At the r²SCAN+rVV10 level, MnNi4Ge (C2/m) shows an E_f of -0.20 eV per atom.
At the DFT-r2SCAN level, Fe3AgSe5 (#8) shows an E_f of -0.29 eV per atom.
At the G0W0 from r²SCAN level, BaSe3 (#113) shows a smallest direct energy gap from single-shot GW with r²SCAN orbitals and eigenvalues of 2.37 eV and a r2SCAN-based G0W0 direct–fundamental gap difference of 0.09 eV. When it is measured, the smallest direct gap is 1.7 eV (powder, optical absorption edge).
According to an optimally tuned hybrid (PBE-based), Al2MgSe4 (#166) has a tuned SR EXX fraction of 38.9 % and a spread of the Wannier function used for tuning of 2.24 Å².